Calculations on Pd₃AuCu₄ in Pmm2 (uniaxial strain ε = -2% along [001]) with GGA-PBEsol yield a lattice constant a of 3.864 Å, a length of lattice vector b of 5.316 Å, a unit-cell edge length c of 5.168 Å, a D_calc of 12.05 g/cc, an average nearest-neighbour interatomic distance of 2.545 Å and a distance from copper to the closest atom in its first coordination shell of 2.521 Å.

Calculations on HfGeZrTiO₈ in I-4 (under biaxial strain of +2.4% in the (001) plane) with r²SCAN yield a lattice constant a of 5.026 Å, a unit-cell edge length c of 10.29 Å, a D_calc of 6.621 g/cc, an average nearest-neighbour interatomic distance of 1.890 Å, a distance from titanium to the closest atom in its first coordination shell of 1.874 Å and a first-shell Ti bond distance (max.) of 1.874 Å.

As measured, Sr2Pt2Cd (Immm) has a = 4.56, b = 5.935, c = 9.187 Å (293 K, diffraction, on the paper's own axes). With r²SCAN, we obtain for Sr2Pt2Cd in Immm a lattice constant a of 4.547 Å, a length of lattice vector b of 5.995 Å, a unit-cell edge length c of 9.168 Å, a D_calc of 9.007 g/cc, an average nearest-neighbour interatomic distance of 2.925 Å and a distance from platinum to the closest atom in its first coordination shell of 2.711 Å.

With r²SCAN, we obtain for Pb₂ZrNbO₆ in P4/mmm (pressure: 12 GPa) a lattice constant a of 5.701 Å, a unit-cell edge length c of 4.035 Å, a D_calc of 8.794 g/cc, an average nearest-neighbour interatomic distance of 2.162 Å, a distance from oxygen to the closest atom in its first coordination shell of 1.973 Å and a first-shell O bond distance (max.) of 2.059 Å.

Calculations on Rb₂Mn₅Sb₄ in Cmcm with GGA-PBE yield a lattice constant a of 12.60 Å, a length of lattice vector b of 7.182 Å and a unit-cell edge length c of 12.70 Å.

With GGA-PBE, we obtain for SrCaTiO₄ in I4mm (under biaxial strain of -1% in the (001) plane) a lattice constant a of 3.849 Å, a unit-cell edge length c of 12.41 Å, a D_calc of 4.329 g/cc, an average nearest-neighbour interatomic distance of 2.077 Å, a distance from strontium to the closest atom in its first coordination shell of 2.397 Å and a first-shell Sr bond distance (max.) of 2.731 Å.

Calculations on ZrTi₃O₈ in P-4m2 (pressure: 12 GPa) with GGA-PBE yield a lattice constant a of 3.816 Å, a unit-cell edge length c of 9.598 Å, a D_calc of 4.311 g/cc, an average nearest-neighbour interatomic distance of 1.945 Å, a distance from titanium to the closest atom in its first coordination shell of 1.932 Å and a first-shell Ti bond distance (max.) of 1.967 Å.

With r²SCAN, we obtain for Nb₄CN₂ in I4/mmm (under biaxial strain of -0.75% in the (001) plane) a lattice constant a of 4.388 Å, a unit-cell edge length c of 8.738 Å, a D_calc of 8.126 g/cc, an average nearest-neighbour interatomic distance of 2.156 Å, a distance from nitrogen to the closest atom in its first coordination shell of 2.184 Å and a first-shell N bond distance (max.) of 2.195 Å.

Calculations on Ba₂SrCr₃O₉ in P1 with PBE+U yield a lattice constant a of 5.686 Å, a length of lattice vector b of 5.697 Å and a unit-cell edge length c of 7.740 Å.

Calculations on HfVCr₄ in P-3m1 with GGA-PBE yield a lattice constant a of 4.901 Å and a unit-cell edge length c of 7.912 Å.

With GGA-PBE, we obtain for Ni₂AsSb in P-6m2 (pressure: 2 GPa) a lattice constant a of 3.795 Å, a unit-cell edge length c of 5.085 Å, a D_calc of 8.221 g/cc, an average nearest-neighbour interatomic distance of 2.481 Å, a distance from arsenic to the closest atom in its first coordination shell of 2.505 Å and a first-shell As bond distance (max.) of 2.505 Å.

Calculations on Ca₂MgPbGe₂ in P-4m2 with GGA-PBE yield a lattice constant a of 5.047 Å, a unit-cell edge length c of 6.816 Å, a D_calc of 4.370 g/cc, an average nearest-neighbour interatomic distance of 3.035 Å, a distance from calcium to the closest atom in its first coordination shell of 3.075 Å and a first-shell Ca bond distance (max.) of 3.569 Å.

Calculations on a 2D sheet of WMoTe₄ with GGA-PBEsol yield a lattice constant a of 3.422 Å, a length of lattice vector b of 6.263 Å, an average nearest-neighbour interatomic distance of 2.726 Å, an out-of-plane distance between the outermost atoms of 4.143 Å, a distance from tungsten to the closest atom in its first coordination shell of 2.689 Å and a first-shell W bond distance (max.) of 2.834 Å.

With GGA-PBE, we obtain for CuAu-ordered GaAlAs₂ in P-4m2 (under biaxial strain of -1.5% in the (001) plane) a lattice constant a of 4.001 Å, a unit-cell edge length c of 5.809 Å, a D_calc of 4.402 g/cc, an average nearest-neighbour interatomic distance of 2.470 Å, a distance from arsenic to the closest atom in its first coordination shell of 2.468 Å and a first-shell As bond distance (max.) of 2.477 Å.

With DFT-LDA, we obtain for Ag₂Au₂PF in P4mm (pressure: 10 GPa) a lattice constant a of 3.799 Å, a unit-cell edge length c of 6.175 Å, a D_calc of 12.29 g/cc, an average nearest-neighbour interatomic distance of 2.355 Å and an average nearest-neighbor distance at the 12-coordinate Au site of 2.718 Å.

Calculations on HfTi₃Si₂Ge₂ in Pmm2 with GGA-PBE yield a lattice constant a of 3.740 Å, a length of lattice vector b of 7.547 Å, a unit-cell edge length c of 4.621 Å, a D_calc of 6.664 g/cc and an average nearest-neighbour interatomic distance of 2.645 Å.

With GGA-PBEsol, we obtain for Al₅PAs₄ in R3m (under biaxial strain of -0.5% in the (0001) plane) a lattice constant a of 3.967 Å, a unit-cell edge length c of 48.96 Å, a D_calc of 3.475 g/cc, an average nearest-neighbour interatomic distance of 2.424 Å, a distance from arsenic to the closest atom in its first coordination shell of 2.441 Å and a first-shell As bond distance (max.) of 2.458 Å.

Calculations on SnSiGe in Cm (under biaxial strain of +0.8% in the (100) plane) with GGA-PBE yield a lattice constant a of 13.87 Å, a length of lattice vector b of 4.239 Å, a unit-cell edge length c of 6.020 Å, a D_calc of 4.558 g/cc, an average nearest-neighbour interatomic distance of 2.505 Å and a distance from germanium to the closest atom in its first coordination shell of 2.433 Å.

Calculations on Hg₂Zn₆S₇Se in P3m1 with GGA-PBE yield a lattice constant a of 3.953 Å, a unit-cell edge length c of 26.16 Å, a D_calc of 5.145 g/cc, an average nearest-neighbour interatomic distance of 2.388 Å, a distance from sulfur to the closest atom in its first coordination shell of 2.344 Å and a first-shell S bond distance (max.) of 2.554 Å.

When unstrained TiSe2 (hexagonal, P-3m1) is measured, a = 3.54, c = 6.007 Å and the density is 5.26 g/cm³. Calculations on 1T-TiSe₂ (under biaxial strain of +2% in the (0001) plane) with PBE+D3(BJ) yield a lattice constant a of 3.551 Å, a unit-cell edge length c of 5.801 Å, a D_calc of 5.393 g/cc, an average nearest-neighbour interatomic distance of 2.556 Å, a distance from selenium to the closest atom in its first coordination shell of 2.556 Å and a first-shell Se bond distance (max.) of 2.556 Å.

With DFT-LDA, we obtain for BaSrZrSnO₆ in F-43m a lattice constant a of 8.154 Å, a D_calc of 6.504 g/cc, an average nearest-neighbour interatomic distance of 2.203 Å, a distance from tin to the closest atom in its first coordination shell of 2.030 Å and a first-shell Sn bond distance (max.) of 2.030 Å.

With GGA-PBEsol, we obtain for SnSi₅C₆ in Cm a lattice constant a of 16.45 Å, a length of lattice vector b of 3.158 Å, a unit-cell edge length c of 5.480 Å, a D_calc of 4.098 g/cc, an average nearest-neighbour interatomic distance of 1.896 Å and a β (conventional cell) of 109.5 deg.

With PBE+D3(BJ), we obtain for InPS2Te2 in C2 (-1% biaxial strain in the (001) plane) a lattice constant a of 8.489 Å, a unit-cell edge length c of 5.721 Å, a D_calc of 4.441 g/cc, an average nearest-neighbour interatomic distance of 2.308 Å, a distance from tellurium to the closest atom in its first coordination shell of 2.517 Å and a first-shell Te bond distance (max.) of 2.781 Å.

Calculations on Mn₂SiTeO₇ in Cm (under biaxial strain of -0.8% in the (001) plane) with GGA-PBEsol yield a lattice constant a of 6.269 Å, a length of lattice vector b of 8.076 Å, a unit-cell edge length c of 5.091 Å, a D_calc of 4.875 g/cc, an average nearest-neighbour interatomic distance of 1.810 Å and a distance from silicon to the closest atom in its first coordination shell of 1.692 Å.

Experiment gives Pt2Si3 (P63/mmc) a = 3.841, c = 11.924 Å (film, X-ray diffraction). With GGA-PBE, we obtain for Pt₂Si₃ in P6₃/mmc (under biaxial strain of -0.75% in the (0001) plane) a lattice constant a of 3.912 Å, a unit-cell edge length c of 12.15 Å, a D_calc of 9.783 g/cc, an average nearest-neighbour interatomic distance of 2.468 Å, a distance from platinum to the closest atom in its first coordination shell of 2.425 Å and a first-shell Pt bond distance (max.) of 2.740 Å.

Calculations on Al₄C₂Ge in R3m with DFT-LDA yield a lattice constant a of 3.183 Å, a unit-cell edge length c of 33.56 Å, a D_calc of 3.462 g/cc, an average nearest-neighbour interatomic distance of 2.102 Å, a distance from germanium to the closest atom in its first coordination shell of 2.531 Å and a first-shell Ge bond distance (max.) of 2.531 Å.

Experimentally, Cs3As5O9 (P31m) has a = 8.455, c = 6.026 Å (single crystal, single-crystal X-ray diffraction). With GGA-PBEsol, we obtain for Cs₃As₅O₉ in P31m a lattice constant a of 8.464 Å, a unit-cell edge length c of 6.077 Å, a D_calc of 4.041 g/cc and an average nearest-neighbour interatomic distance of 1.974 Å.

With GGA-PBEsol, we obtain for HfSnGe2O8 in I-4 (+0.8% uniaxial strain along [001]) a lattice constant a of 4.825 Å, a unit-cell edge length c of 10.67 Å, a D_calc of 7.627 g/cc, an average nearest-neighbour interatomic distance of 1.837 Å, a distance from hafnium to the closest atom in its first coordination shell of 2.094 Å and a first-shell Hf bond distance (max.) of 2.268 Å.

Measurements on HgTe (F-43m) at ambient pressure find a density of 8.17 g/cm³. Calculations on HgTe in P3₂21 (pressure: 2 GPa) with r²SCAN yield a lattice constant a of 4.514 Å, a unit-cell edge length c of 10.23 Å, a D_calc of 9.053 g/cc, an average nearest-neighbour interatomic distance of 2.729 Å, a distance from mercury to the closest atom in its first coordination shell of 2.729 Å and a first-shell Hg bond distance (max.) of 2.729 Å.

With GGA-PBEsol, we obtain for HfTiN in Cmmm (-2% biaxial strain in the (100) plane) a lattice constant a of 7.033 Å, a length of lattice vector b of 7.357 Å, a unit-cell edge length c of 3.064 Å, a D_calc of 10.07 g/cc, an average nearest-neighbour interatomic distance of 2.107 Å and a distance from nitrogen to the closest atom in its first coordination shell of 2.079 Å.

With GGA-PBE, we obtain for Sn₄Ge₃ in C2/m (pressure: 4 GPa) a lattice constant a of 13.16 Å, a length of lattice vector b of 4.264 Å, a unit-cell edge length c of 6.715 Å, a D_calc of 6.915 g/cc, an average nearest-neighbour interatomic distance of 2.856 Å and a distance from germanium to the closest atom in its first coordination shell of 2.761 Å.

Calculations on MnCoC₂O₆ in R-3 (under biaxial strain of -2.25% in the (0001) plane) with GGA-PBE yield a lattice constant a of 4.638 Å, a unit-cell edge length c of 15.77 Å, a D_calc of 3.967 g/cc, an average nearest-neighbour interatomic distance of 1.465 Å, a distance from oxygen to the closest atom in its first coordination shell of 1.297 Å and a first-shell O bond distance (max.) of 1.297 Å.